Simulation summary

hexagonal LaPdP [P63/mmc, hexagonal], (11-20) slab, 6.3 Å film; HSE06; calculated band gap 0.4 eV
orthorhombic Y2InN [Cmcm, orthorhombic], (0 0 1) slab, 12.0 Å film; r2SCAN+SOC; E_vac − E_F 3.0 eV
tetragonal NbMnPt14 [P4/mmm, tetragonal], neutral platinum vacancy (VPt) (site 5 of 5), 32-atom cell; HISS (remark: doubtful); total spin magnetic moment of the cell 16.04 Bohr magnetons
hexagonal Co2PdNi [P-6m2, hexagonal]; EAM (force field) (remark: without LO-TO splitting); highest optical phonon frequency at Γ 298 cm-1
La6Al7 [R-3m], Gd substituting for La (16-fold site), 1 in 12; PBEsol; substitution energy E_sub 0.0 eV
hexagonal Nb2Co3Sn [P63/mmc, hexagonal], (10-10) slab, 4.3 Å film; r2SCAN+rVV10; D(E) averaged from about 0.2 eV below to about 0.2 eV above E_F 0.810 states/eV per atom; highest spin moment of any atom 1.788 Bohr magnetons
orthorhombic KPO2F2 [Pnma, orthorhombic], arsenic atom occupying a phosphorus lattice site (AsP), 1 in 4; HSE06; substitution energy E_sub 4.1 eV
La6In2Sb [P-62m], (10-10) surface, 15.1 Å film; HSE06 (remark: doubtful: it includes the strain energy of another functional's geometry); surface energy σ 0.9 J/m2
Ti3Cu2AgAl9 [R3]; r²SCAN; density 4.059 g/cm^3; mean nearest-neighbor separation 2.579 angstrom; a-axis length 7.317 angstrom; c-axis lattice parameter 16.45 angstrom; mean interatomic distance between copper and its 11 nearest neighbouring atoms 2.685 angstrom; mean interatomic distance between silver and its 11 nearest neighbouring atoms 2.762 angstrom
hexagonal PtNi3 [P63/mmc, hexagonal], manganese atom occupying a nickel lattice site (MnNi), 1 in 18; HSE12s (remark: doubtful: the cells may be in different spin or electronic states, so their differences needn't come from the stated change); D(E) averaged from about 0.4 eV below to about 0.4 eV above E_F 0.292 states/eV per atom; spin polarization near E_F -45.06 %; total spin magnetic moment of the cell 24.81 Bohr magnetons; highest spin moment of any atom 4.151 Bohr magnetons
alpha-UO3 [P-3m1, trigonal], (10-10) slab, 19.5 Å film; HSE06; calculated E_g (direct) 3.173 eV; vs observed: bulk UO3 (P21): band gap 2.17 eV (experimental value quoted from Idriss)
tetragonal TiNi9Sb2 [P4/mmm, tetragonal]; OFR2; D(E) averaged from about 0.4 eV below to about 0.4 eV above E_F 0.658 states/eV per atom
tetragonal GaAlNP [P-4m2, tetragonal], oxygen atom occupying a nitrogen lattice site (ON), 1 in 8; r2SCAN-L; D(E) averaged from about 0.4 eV below to about 0.4 eV above E_F 0.065 states/eV per atom
monoclinic RbK3Ag2Sb2 [Pm, monoclinic], neutral antimony-on-silver antisite (SbAg), 32-atom cell; HSE06; calculated HOMO-LUMO energy gap ΔE_HL 0.000 eV
tetragonal Zr4Mn [I4/m, tetragonal], (1 1 0) slab, 11.0 Å film; vdW-DF-C09; D(E) averaged from about 0.2 eV below to about 0.2 eV above E_F 1.156 states/eV per atom
triclinic BaCuSbSe3 [P-1, triclinic], cadmium atom occupying an antimony lattice site (CdSb), 1 in 6; PET-OMAD-S (machine-learned potential); substitution energy E_sub -0.6 eV
IrBiSe [P213], (001) surface, 9.4 Å film; r²SCAN; electron affinity (EA) 4.6 eV
orthorhombic Cu2ZnGeSe4 [Fmm2, orthorhombic]; PBEsol; reflectance at 589 nm 27.71 %; n at 589 nm 3.062; Im(ñ) at 589 nm 0.666; n at 193 nm 2.041; Im(ñ) at 193 nm 2.186
trigonal Y3Ag2Al [P-3m1, trigonal], (10-10) slab, 17.5 Å film; r²SCAN; surface energy σ 1.2 J/m2
Rb3BAs2 [C2/c], (110) surface, 6.5 Å film; PBEsol+D3; calculated band gap 1.4 eV
cubic In [P4132, cubic], (0 0 1) slab, 8.1 Å film; HSE06; calculated band gap 0.0 eV; vs observed: bulk In (phase not stated): band gap 0 eV (a metal, no gap)
triclinic Pt4Cu3Al3 [P1, triclinic], neutral platinum vacancy (VPt) (next to 3 Al, 5 Cu and 3 Pt), 30-atom cell, from the pure elements; LDA (remark: doubtful: it includes the strain energy of another functional's geometry); defect formation enthalpy ΔH_f 2.2 eV
rhombohedral Ti3MoC3N [R3m, rhombohedral], (11-20) slab, 7.6 Å film; PBEsol; surface energy σ 3.4 J/m2
tetragonal RhCu4Ag4 [I4/mmm, tetragonal]; LDA; D(E) averaged from about 0.4 eV below to about 0.4 eV above E_F 0.471 states/eV per atom